Within DFT (PBEsol), Ag₂AuCu₅ intermetallic [Amm2] (at 15 GPa) is found to have a volume of 12.4 Å³ per atom. Within SevenNet-l3i5 (machine-learned potential), GeSi₅C₅Sn [Pmm2] is found to have a volume of 13.0 Å³ per atom. Ag₂SnSe₂Te [Cmc2₁] (at 0.5 GPa) was studied in DFT (PBEsol), where its volume equals 28.4 Å³ per atom. Within hybrid DFT (HSE06), monoclinic Ba₂BiTaO₆ ([010] axis strained uniaxially by -4.5%) is found to have a volume of 15.4 Å³ per atom. MgV5O12 [C2] (+1% uniaxial strain along [100]) was studied in MACE-MPA-0 (machine-learned potential), where its volume equals 14.4 Å³ per atom. Within SevenNet-0 (machine-learned potential), WCo₄Rh₄ intermetallic [Cm] (ε_biax = +1% in the (100) plane) is found to have a volume of 13.0 Å³ per atom. Within DFT (PBEsol), Hf2Mn3Ni [R-3m] is found to have a volume of 13.4 Å³ per atom. Within DFT (PBEsol), WN [I41md] is found to have a volume of 10.1 Å³ per atom. Measurements on WN (P-6m2) find a volume of 10.23 Å³/atom (diffraction). Within vdW-DF3-opt1, CrB-type YGe is found to have a volume of 22.1 Å³ per atom. B₆NP₅ [Pmm2] (ε_biax = +3% in the (001) plane) was studied in PET-MAD-S 1.6 (machine-learned potential), where its volume equals 11.2 Å³ per atom. Within hybrid DFT (HSE06), Al₃SiCP₂N [Pm] (Pm configuration, 46% heteroatomic pairs) is found to have a volume of 14.5 Å³ per atom. In₅P₂N₂Sb [C2] was studied in MACE-MPA-0 (machine-learned potential), where its volume equals 22.9 Å³ per atom.